Q: What does HSE06 give for MgMo₂O₅ [No. 63]?
A: The theoretical least direct gap is 2.04 eV.

Task: estimate the r2SCAN result for AlGaO₈P₂ [No. 152].
Answer: bulk modulus 38 GPa
In experiments on Al0.5Ga0.5PO4 (alloy, C2221), the bulk modulus is 19 GPa (synchrotron X-ray diffraction in a diamond anvil cell).